[DFT-r2SCAN] Ag3Cu2 [Fmmm, no. 69]: density of states N(E) averaged over approximately E_F ± 0.4 eV = 0.262 states/eV per atom
[DFT-r2SCAN] Ag2GaRh [P4/mmm, no. 123]: density = 10.38 g cm⁻³, average nearest-neighbor distance ⟨d_NN⟩ = 2.687 angstrom, a-axis length = 3.800 angstrom, unit-cell parameter c = 4.303 angstrom, average of the 12 shortest interatomic distances from the Ag site = 2.809 angstrom
[optB88-vdW] Y6AlSn [P4/mmm]: ΔE_f = -0.3 eV atom⁻¹
[DFT-PBEsol] BaMg [Fd-3m, no. 227]: volume per atom = 34 Å³/atom
[DFT-r2SCAN] ordered Sn0.5Ge0.25Si0.25 [Pmm2, no. 25]: maximum distance from Si to its first-shell neighbors = 2.607 angstrom
[r2SCAN+rVV10] MoSe3TeZr [P3m1, no. 156], biaxially strained by -0.5% in the (0001) plane: a-axis length = 3.499 angstrom, unit-cell parameter c = 13.50 angstrom, density = 6.399 g cm⁻³, average nearest-neighbor distance ⟨d_NN⟩ = 2.647 angstrom, minimum distance from Te to its nearest neighbors = 2.909 angstrom, maximum distance from Te to its first-shell neighbors = 2.909 angstrom
[PET-OMat-S (machine-learned potential)] NbRbS3 [Cmc21, no. 36]: volume per atom = 28 Å³/atom
[DFT-r2SCAN] CuGaHfPd [F-43m, no. 216]: ΔE_f = -0.5 eV atom⁻¹
[mBEEF] scheelite LuNbO4: electron band mass = 2.18 m_0
[DFT-r2SCAN] Cl2CsI [P63/mmc, no. 194], cell parameters taken from RbICl2: mean high-frequency relative permittivity = 2.556, n_∞ (orientational average) = 1.599, linear birefringence (e-ray index minus o-ray index) = 0.399 [expt.: unstrained Cl2CsI (R-3m): refractive index 1.637 (at 589 nm, in the basal plane)]
[DFT-r2SCAN] BrCdClO2Sr2 [I4mm, no. 107], cell parameters taken from Sr2ZnO2ClBr: average nearest-neighbor distance ⟨d_NN⟩ = 2.476 angstrom, average of the 4 shortest interatomic distances from the Cd site = 2.041 angstrom
[DFT-r2SCAN] BrHIK [P63mc, no. 186]: hole conductivity effective mass (directional harmonic mean) = 2.345 m_0, highest phonon frequency at q = 0 for the cell used in the calculation = 1438 cm⁻¹, energy of mixing ΔE_mix (reference states: KHBr2 and KHI2, both in space group P63/mmc) = 2.077 meV atom⁻¹
[DFT-r2SCAN] B2In2O4SSe [Cm, no. 8]: hole conductivity effective mass (directional harmonic mean) = 1.612 m_0
[DFT-PBEsol] CNNbTi [P4/mmm, no. 123], cell parameters taken from ZrNbCN (remark: without LO-TO splitting): maximum zone-center phonon frequency (no LO-TO splitting) = 503 cm⁻¹
[DFT-PBEsol] Cu2NiPt [P4/mmm]: elastic stiffness c33 = 262.8 GPa, elastic stiffness c44 = 103.1 GPa, Poisson's ratio from the Hill-averaged bulk and shear moduli = 0.352, longitudinal acoustic velocity (polycrystalline average) = 4.836 km s⁻¹, polycrystalline shear wave velocity = 2.308 km s⁻¹, elastic Debye temperature θ_D = 336.8 K
[DFT-r2SCAN] N2Pt [Pa-3, no. 205], biaxially strained by +1.6% in the (001) plane: frequency of the lowest Γ-point optical mode (negative values denote imaginary frequencies) = 172.2 cm⁻¹, mean high-frequency relative permittivity = 19.86, n_∞ (orientational average) = 4.457
[DFT-HSE06] VZr3Ti2N6 [P-3m1]: density of states N(E) averaged over approximately E_F ± 0.4 eV = 0.365 states/eV per atom
[DFT-HSE06] CsNa2Sb [Fm-3m]: a-axis length = 8.069 angstrom, density = 3.801 g cm⁻³, average nearest-neighbor distance ⟨d_NN⟩ = 3.494 angstrom
[vdW-DF3-opt2] MoSi2-type PdTi2 [I4/mmm, no. 139], biaxially strained by -0.75% in the (110) plane: volume per atom = 16 Å³/atom [expt.: unstrained PdTi2 (I4/mmm): volume 16.00 Å³/atom (diffraction)]
[DFT-HSE06] Al2LaPd5 [I4/mmm, no. 139]: ΔE_f = -1.1 eV atom⁻¹
[DFT-r2SCAN] Ga6PSb5 [P3m1, no. 156] (remark: metallic, and in good metals electrons carry most of the heat; the lattice part leaves out scattering by electrons, so may be too high): frequency of the lowest Γ-point optical mode (negative values denote imaginary frequencies) = 31.55 cm⁻¹, κ_l,avg (300 K) = 17.16 W m-1 K-1, κ_ph(300 K) perpendicular to the c axis = 19.16 W m-1 K-1, average lattice thermal conductivity of the isotopically pure crystal at 300 K = 17.51 W m-1 K-1
[DFT-HSE06] AuInSn [Pmn21, no. 31]: volume per atom = 24 Å³/atom
[DFT-r2SCAN] ordered PdIn0.5Al0.5 [P4/mmm, no. 123]: volume per atom = 16 Å³/atom
[DFT (LDA)] ordered Ga0.25Al0.75As [Pmm2, no. 25]: ΔE_f = -0.5 eV atom⁻¹